{"formula": "GaAl2As3", "sg": "P3m1", "case": "neutral Al vacancy (site 2 of 2), 24-atom cell", "xc": "AM05", "calculated width of the largest electronic gap close to E_F [eV]": 0.876, "calculated gap between the highest occupied and lowest unoccupied levels [eV]": 0.000}
{"formula": "monoclinic Ba2LaTaO6", "sg": "C2/m", "xc": "DD-r²SCANH", "calculated width of the largest electronic gap close to E_F [eV]": 6.078, "calculated gap between the highest occupied and lowest unoccupied levels [eV]": 6.078}
{"formula": "orthorhombic La3InO6", "sg": "Cmc21", "case": "indium-site iron (FeIn), site fraction 1/4", "xc": "r²SCAN+rVV10", "calculated width of the largest electronic gap close to E_F [eV]": 2.669, "calculated gap between the highest occupied and lowest unoccupied levels [eV]": 2.669}
{"formula": "KCuS", "sg": "Pnma", "case": "Ni substituting for Cu, 1 in 8", "xc": "DFT-HSE06", "calculated width of the largest electronic gap close to E_F [eV]": 2.656, "calculated gap between the highest occupied and lowest unoccupied levels [eV]": 2.656, "net spin magnetisation per cell [Bohr magnetons]": 1, "largest single-site spin moment (m_max) [Bohr magnetons]": 0.957}
{"formula": "double perovskite La2ZnTiO6", "xc": "PBEsol+U", "calculated width of the largest electronic gap close to E_F [eV]": 3.657, "calculated gap between the highest occupied and lowest unoccupied levels [eV]": 3.657, "experiment": "band gap = 3.9 eV (powder, diffuse reflectance)"}
{"formula": "In2PAs", "sg": "Cm", "xc": "DFT-HSE06", "calculated width of the largest electronic gap close to E_F [eV]": 0.834, "calculated gap between the highest occupied and lowest unoccupied levels [eV]": 0.834}
{"formula": "monoclinic Ga5AlAs2Sb4", "sg": "Pm", "case": "antimony-site silicon (SiSb) (site 2 of 4), 12.5% Si-doped", "xc": "DFT-r2SCAN", "calculated width of the largest electronic gap close to E_F [eV]": 0.302, "calculated gap between the highest occupied and lowest unoccupied levels [eV]": 0.000}
{"formula": "monoclinic TiIn7As5Sb3", "sg": "Cm", "case": "intermediate pair configuration", "xc": "HISS", "calculated width of the largest electronic gap close to E_F [eV]": 0.856, "calculated gap between the highest occupied and lowest unoccupied levels [eV]": 0.856, "net spin magnetisation per cell [Bohr magnetons]": 2, "largest single-site spin moment (m_max) [Bohr magnetons]": 0.946}